Formula; Symmetry; System; experiment; Theory; Remark; Result
Li2BaGeO4; I-42m; (100)-oriented surface, 5.4 Å film; -; BEEF-vdW; -; computed lowest direct band-gap energy E_dir 2.615 eV
GaAl4BN6; P3; neutral Ga vacancy, 72-atom cell; -; evGW0@r2SCAN; -; "computed widest band gap in the vicinity of the Fermi level 2.872 eV; computed energy of the lowest unoccupied state relative to the highest occupied state 1.806 eV"
MgVO3; Cmcm; (110)-oriented surface, 18.6 Å film; -; HSE06; -; largest atomic spin magnetic moment 0.784 μB
orthorhombic InS; Pnnm; Pt substituting for In, 1 in 16; undoped InS (β, orthorhombic, Pnnm): band gap 2.07 eV (indirect); HSE06; doubtful; "computed widest band gap in the vicinity of the Fermi level 0.465 eV; computed energy of the lowest unoccupied state relative to the highest occupied state 0.000 eV"
Zr4PtGa3; Pmm2; -; -; HSE12s; -; density of electronic states g(E) within roughly 0.4 eV on either side of the Fermi level 0.527 states/eV per atom
Hg2CuTi-type Mn2CoGa; -; indium on the manganese site (next to 4 Co and 4 Mn), 1 in 16; -; r2SCAN; -; "density of electronic states g(E) within roughly 0.4 eV on either side of the Fermi level 0.455 states/eV per atom; spin polarization around the Fermi energy -6.13 %; total spin magnetic moment of the cell 61.04 μB; largest atomic spin magnetic moment 3.690 μB"
LaYO3; P6/mmm; (10-11)-oriented surface, 4.0 Å film; -; HSE06; -; computed lowest direct band-gap energy E_dir 3.749 eV
NaAgCdSe2; P3m1; (11-20) surface, 8.7 Å film; -; HSE06; -; CBM depth below vacuum 3.46 eV
clinopyroxene MgGeO3; C2/c; Au substituting for Mg (site 1 of 2), 1 in 8; undoped MgGeO3 (Pbca): optical gap 5.68 eV (polycrystal, 295 K, diffuse reflectance); HSE06; doubtful; computed widest band gap in the vicinity of the Fermi level 1.962 eV
Fe6Co2Pt; Immm; -; -; HSE06; doubtful: it includes the strain energy of another functional's geometry; mixing enthalpy with respect to I4/mmm Co8Pt and I4/mmm Fe8Pt -157.3 meV atom⁻¹
A15 V3Au; -; -; -; r2SCAN+SOC; -; density of electronic states g(E) within roughly 0.4 eV on either side of the Fermi level 1.331 states/eV per atom
Ba2ZrFeO6; Fm-3m; lanthanum on the barium site, 1 in 6; -; HSE06; -; density of electronic states g(E) within roughly 0.4 eV on either side of the Fermi level 0.018 states/eV per atom
CoPtNi2Al2; P4mm; (110)-oriented surface, 4.0 Å film; -; SOGGA; -; work function 4.81 eV
YRhPdZn; F-43m; (110)-oriented surface, 4.5 Å film; -; r2SCAN+D3(BJ)-ATM; -; work function 3.34 eV
Sc2ZrO; Cmmm; (100) surface, 9.5 Å film; -; PBEsol; -; surface formation energy 1.35 J/m²
HfPdCuGa; F-43m; molybdenum on the hafnium site, 1 in 8; -; HSE06; -; substitution energy E_sub 2.47 eV
HfTiMo2N2; Imma; -; -; AM05; doubtful: it includes the strain energy of another functional's geometry; mixing enthalpy with respect to P4/nmm HfMoN and P4/nmm TiMoN 17.72 meV atom⁻¹
TiGe3O8; P2/m; -; -; HSE06; -; "a 4.459 angstrom; b-axis length 2.876 angstrom; lattice parameter c 8.927 angstrom"
NiCO3; R-3c; neutral O interstitial, 40-atom cell; -; PBEsol+U; not the ground state; "total spin magnetic moment of the cell 16 μB; largest atomic spin magnetic moment 1.759 μB"
Am4As3P; Pm-3m; -; -; HSE06; -; computed E_gap 0.00 eV
LaPd4Se2; P4_2/mnm; tellurium on the selenium site, 1 in 8; -; HSE06; -; substitution energy E_sub -0.07 eV
Sc2S2Te; Immm; (010)-oriented surface, 5.1 Å film; -; HISS; -; computed E_gap 3.09 eV
TiNb2Mo3; P4/mmm; (110)-oriented surface, 4.5 Å film; -; HSE03; -; work function 4.49 eV
Ni8AgCu4Sn3; Pmmm; cobalt on the nickel site (next to 2 Ag, 4 Cu, 4 Ni and 2 Sn), 1 in 16; -; PBEsol; -; density of electronic states g(E) within roughly 0.4 eV on either side of the Fermi level 0.537 states/eV per atom